DFT results

As measured, SrSi (Cmcm) has a density of 3.47 g/cm³ (CrB type (CaSi isotype), single crystal, X-ray density). DFT-r2SCAN gives CrB-type SrSi a calculated density of 3.471 g/cm^3, a mean nearest-neighbor separation of 2.875 Å and a mean nearest-neighbour (NN) distance of strontium for a coordination number of 7 of 3.297 Å. DFT-HSE06 gives MgCd2Se3 [Cmc2_1, No. 36] (+2% biaxial strain in the (001) plane, other dimensions held) a mean nearest-neighbor separation of 2.640 Å, a shortest Cd–neighbor distance in the first coordination shell of 2.691 Å and a longest Cd bond length in the first coordination shell of 2.697 Å. DFT (LDA) predicts that CaPdAg4 [F-43m] has a density of states N(E) averaged over approximately E_F ± 0.2 eV of 0.244 states/eV per atom. DFT-PBEsol gives Ca2O5I [C2] a density of states N(E) averaged over approximately E_F ± 0.2 eV of 0.327 states/eV per atom. DFT-PBEsol predicts that Pb3Zn2SeSTe3 [Cm] has a hole effective mass (harmonic mean over directions) of 0.686 m₀, an isotropic shear modulus μ (Hill approximation) of 10.69 GPa, an isotropic Young's modulus in the Voigt–Reuss–Hill (VRH) scheme of 27.93 GPa, a highest Γ-point phonon frequency of the simulation cell of 323.1 cm^-1, a mixing enthalpy with respect to Cm Pb3Zn2S2Te3 and Cm Pb3Zn2Se2Te3 of -2.722 meV per atom and a Poisson's ratio (Hill) of 0.306. MACE-MPA-0+D3(BJ) (machine-learned potential) gives HfZrS3Se [Pm] an atomic volume of 22 Å^3/atom. DFT-HSE06 gives CuAu2AsSe4 [I-42m] an atomic volume of 24 Å^3/atom. Measurements on unstrained NiTi (P21/m) find a volume of 13.68 Å³/atom (diffraction). r2SCAN+rVV10 predicts that B33 NiTi (-1% biaxial strain in the (001) plane) has an atomic volume of 13 Å^3/atom. DFT-HSE06 predicts that SrAg2Se2 [I4/mmm, No. 139] has a calculated direct gap E_g,dir of 1.335 eV and a median photon energy of the optical transitions of 5.220 eV. TM predicts that NaLaVO4 [P4/nmm] (-2.25% uniaxial strain along [001], other dimensions held) (remark: not the ground state) has a magnetic moment of 0.1 μB per atom. CHGNet 0.3.0+D3(BJ) (machine-learned potential) gives Ag5BrI4 [I4/mmm, No. 139] (+2% biaxial strain in the (110) plane) an atomic volume of 27 Å^3/atom. MACE-MPA-0 (machine-learned potential) predicts that CaPtGeH [P4/nmm, No. 129] has an elastic constant C44 of 45.03 GPa, a Poisson's ratio (Hill) of 0.280, an isotropic aggregate V_P of 3.711 km s⁻¹, a transverse wave speed c_T in a polycrystalline solid of 2.051 km s⁻¹ and an elastic Debye temperature θ_D of 267.1 K.